SevenNet-0 (machine-learned potential) gives BaCaTi2O6 in P4/mmm a mixing energy relative to BaTiO3 and CaTiO3 in the Pm-3m structure of 11.83 meV per atom. PBEsol gives Y3ScGaInN6 in Cm, #8 a formation energy of -1.24 eV/atom. SCAN predicts that YIn3N4 in Pmmm, #47 has a DOS within ~0.4 eV of EF of 0.012 states/eV per atom. SCAN predicts that In2AsN in P-4m2, #115 (remark: doubtful: it includes the strain energy of another functional's geometry) has a mixing energy relative to InAs and InN in the F-43m structure of 213.0 meV per atom. PBE predicts that a neutral Mg monovacancy (VMg) (site 2 of 2) in Mg3Zn2O5 in R-3m, #166 (40-atom cell, from the pure elements) (remark: doubtful: it includes the strain energy of another functional's geometry) has a formation energy E_f of 7.88 eV. Measurements on TiO2 (anatase, I41/amd) find a mean surface energy of 0.74 J/m² (anhydrous surface). MACE-MPA-0 (machine-learned potential) gives the (110) surface of anatase (TiO2) (6.7 Å film) a surface energy of 1.17 J/m^2. LDA gives a Cd atom occupying a Ga lattice site (CdGa) (site 4 of 4) in Ga4AlAs5 in R3m, #160 (1 in 16) (remark: doubtful) a net spin magnetisation per cell of 0.465 μB and a max. atomic spin moment ms of 0.096 μB. PBE gives TaNbW12 in Cmmm, #65 a formation energy of -0.04 eV/atom. LDA gives a neutral Ge monovacancy (VGe) (site 4 of 4) in GeSi2 in Pm, #6 (24-atom cell, Si-rich) (remark: doubtful: it includes the strain energy of another functional's geometry) a formation energy E_f of 3.29 eV. rev-vdW-DF2 gives Si3Ge2Sn in Cm, #8 a V/N of 24.0 A^3/atom. revPBE predicts that Ni2Ag3 in C2/m, #12 (remark: doubtful) has a DOS within ~0.2 eV of EF of 0.758 states/eV per atom and a degree of spin polarisation around EF of -36.17 %. revTPSS predicts that FeNi3O4 in Pm-3m, #221 (remark: not the ground state) has a net magnetization of 1.25 μ_B/atom. r²SCAN+rVV10 gives a two-dimensional (2D) nanosheet of 3R-NbS2 (1 layer) a DOS within ~0.2 eV of EF of 0.926 states/eV per atom. PBE predicts that HfTiO4(100) surface in P-42_1m, #113 (4.7 Å film) (remark: doubtful: it includes the strain energy of another functional's geometry) has a surface energy of 0.89 J/m^2. PBE predicts that Cs2BrI in P4/mmm, #123 has a computed energy band gap of 3.76 eV. When AlN (phase not stated) is measured, the electron affinity is 1.9 eV (clean surface, approximate). MS2 gives layered hexagonal AlN(10-10) surface in P6_3/mmc, #194 (17.2 Å film) an electron affinity of 2.50 eV. PBE predicts that SnZnSSe in P3m1 has a V/N of 29.3 A^3/atom. PBEsol predicts that InGa2Al3P3As3 in Cm has an empirical-model Hv of 6.277 GPa, a longitudinal wave speed cL in a polycrystal of 5.673 km/s, a polycrystalline shear wave velocity of 3.204 km/s and a Debye characteristic temperature from elastic data of 376.9 K. r²SCAN predicts that CsRbPb2Cl3IBr2 in Pmm2, #25 has a formation energy of -1.59 eV/atom. r²SCAN predicts that a sheet of Sb2Te3 in R-3m (1 layer) has an electron affinity of 4.06 eV. When KCaCO3F (P-6m2) is measured, the volume is 14.32 Å³/atom (293 K, diffraction). vdW-DF-cx predicts that KCaCO3F in P-6m2, #187 has a V/N of 14.3 A^3/atom. HSE06@PBE gives HfWO5 in Pm, #6 a computed energy band gap of 2.32 eV. PW91 gives a neutral Sc vacancy in In2ScAlO6 in P-6m2 (40-atom cell) a net spin magnetisation per cell of 2.999 μB and a max. atomic spin moment ms of 0.450 μB. AM05 predicts that a N atom occupying an O lattice site (NO) in SrBi2O6 in P-31m, #162 (1 in 18) has a net spin magnetisation per cell of 1 μB and a max. atomic spin moment ms of 0.783 μB. r²SCAN gives Hf substituting for Nb (site 2 of 2) in Nb2AsP in Pc (1 in 16) a unit cell dimension a of 4.814 angstrom, a b-axis length of 4.817 angstrom, a lattice constant c of 6.295 angstrom, a mean dopant-site bond length (CN = 6) of 2.627 angstrom and a volume change per atom of 0.729 %. SevenNet-0+D3(BJ) (machine-learned potential) predicts that CaPbHfTiO6 in Pm, #6 (remark: doubtful: the cell and its end members may not have kept one structure) has a mixing energy relative to CaPbTi2O6 and CaPbHf2O6 in the Pmm2 structure of 8.447 meV per atom. Experiment gives TiNiGe (Pnma) a = 6.244, b = 3.747, c = 7.147 Å (powder, experimental cell quoted from ICSD 53862, on the paper's own axes) and a density of 7.11 g/cm³ (NiTiSi type, 293 K, X-ray density, X-ray diffraction). r²SCAN gives TiNiGe in Pnma, #62 a unit cell dimension a of 6.230 angstrom, a b-axis length of 3.727 angstrom, a lattice constant c of 7.096 angstrom, a calculated density of 7.224 g cm⁻³, an average nearest-neighbor distance of 2.437 angstrom and a separation of the closest pair of atoms of 2.353 angstrom. When ZrO2 (phase not stated) is measured, the electron affinity is 2.5 eV. HSE06@PBE predicts that monoclinic ZrO2(010) surface (5.2 Å film) has an electron affinity of 1.37 eV. PBE+D2 gives a two-dimensional (2D) nanosheet of As2O3 in Fdd2, #43 (1 layer) a cleaving energy of 0.20 J/m^2. PBEsol predicts that neutral antisite Al on the Ru sublattice (AlRu) in RuAl2 in I4/mmm, #139 (27-atom cell) (remark: doubtful) has a net spin magnetisation per cell of 0.003 μB and a max. atomic spin moment ms of 0.001 μB. r²SCAN gives a (10-10) slab of ZnTe (about 7 Å thick, with Se for the outermost Te) a computed energy band gap of 2.41 eV. PBE predicts that In2AlN3(010) surface in Imm2, #44 (15.2 Å film) has an electron affinity of 4.46 eV.